Computed values

According to PET-OMat-S (machine-learned potential), tetragonal ordered Cd0.5Zn0.5S (P-4m2, No. 115) (remark: without LO-TO splitting) has an ω_max(Γ) of 291 cm-1.
According to GGA-PBEsol, GeSi3 (R3m) (+3% biaxial strain in the (0001) plane, other dimensions held) (remark: without LO-TO splitting) has an ω_max(Γ) of 463 cm-1. Measurements on Si0.75Ge0.25 (diamond-type random alloy, Fd-3m) find a highest zone-centre phonon of 502 cm⁻¹ (film, 300 K, Raman scattering).